DFT results

GGA-PBEsol gives ordered Mg0.5Zn0.5O (P3m1) a volume per atom of 12 Å3/atom. GGA-PBE gives AgBaCuO5Y (P4mm) a volume per atom of 14 Å3/atom. GGA-PBEsol predicts that Cd2HgS4Zn (P3m1) (P3m1 order with 20% unlike pairs) has a volume per atom of 23 Å3/atom. PET-OMAD-S (machine-learned potential) gives Sc2Se4Zn (I-42m) a volume per atom of 27 Å3/atom. MACE-MPA-0 (machine-learned potential) predicts that Co2CuGe2 (Pmma) (+0.8% biaxial strain in the (100) plane) has a volume per atom of 13 Å3/atom. LDA gives ordered Ge0.625Si0.375 (Pmm2) a volume per atom of 21 Å3/atom. GGA-PBE predicts that AuGaOS (P3m1) has a volume per atom of 17 Å3/atom. GGA-PBEsol predicts that Zr2CoNiIn (Cmmm) has a volume per atom of 17 Å3/atom. PET-MAD-S 1.6 (machine-learned potential) gives FeSi-type cobalt monogermanide a volume per atom of 12 Å3/atom. MACE-MPA-0 (machine-learned potential) predicts that BaCdOS (Cmcm) has a volume per atom of 22 Å3/atom. GGA-PBEsol gives Al4CoCuNi2 (Pmmm) a volume per atom of 12 Å3/atom. optB88-vdW gives bcc gold a volume per atom of 18 Å3/atom. As measured, Au (Fm-3m) has a volume of 16.88 Å³/atom (293 K, diffraction). PBE+D3(BJ) gives Bi3SbSe6 (R3m) a volume per atom of 28 Å3/atom. WC gives BiGaIn2Sb2 (Imm2) a volume per atom of 33 Å3/atom. GGA-PBEsol predicts that MgHgZnTe3 (C2221) has a volume per atom of 32 Å3/atom. GGA-PBE gives CSi3 (P3m1) a volume per atom of 15 Å3/atom. LDA gives PtS4W (P2/m) a volume per atom of 17 Å3/atom. LDA predicts that HfV4C3 (P63/mmc) (at 5 GPa) has a volume per atom of 11 Å3/atom. MACE-MPA-0 (machine-learned potential) predicts that C7Hf3Nb2Ti2 (Imm2) has a volume per atom of 12 Å3/atom. GGA-PBEsol predicts that AlF5Ni (C2/m) (+0.8% biaxial strain in the (001) plane) has a volume per atom of 11 Å3/atom. PET-OMAD-S (machine-learned potential) predicts that YScGa2N4 (P4/mmm) has a volume per atom of 11 Å3/atom. Stillinger-Weber (force field) predicts that Cd3HgSe4 (P3m1) has a volume per atom of 28 Å3/atom. GGA-PBEsol predicts that sodium thioantimonite (Na3SbS3) (R3c) has a volume per atom of 22 Å3/atom. LDA gives ordered ZrBr1.5Cl2.5 (P1) a volume per atom of 27 Å3/atom. rev-vdW-DF2 predicts that CuGe2O5Sn (P3m1) has a volume per atom of 15 Å3/atom. r2SCAN+rVV10 gives Ca2SnGeF8 (P4mm) (at 3 GPa) a volume per atom of 13 Å3/atom. GGA-PBEsol predicts that CNNbTi (P-6m2) has a volume per atom of 12 Å3/atom. PET-OMAD-S (machine-learned potential) gives Ag2AlCu (P3m1) (at 2.5 GPa) a volume per atom of 15 Å3/atom. revTPSS gives L21 AgAuZn2 a volume per atom of 15 Å3/atom. Measurements on it find a volume of 15.60 Å³/atom (diffraction). PET-OMat-S+D3(BJ) (machine-learned potential) predicts that Ga4B3P7 (Cm) has a volume per atom of 16 Å3/atom. PET-OMat-S (machine-learned potential) predicts that high quartz (silica) (+1.5% uniaxial strain along [1-100]) has a volume per atom of 14 Å3/atom. Measurements on unstrained SiO2 (P6222) find a volume of 13.23 Å³/atom (diffraction). GGA-PBEsol predicts that As2Mn2Sr (P-3m1) (spins ferromagnetic) has a volume per atom of 20 Å3/atom.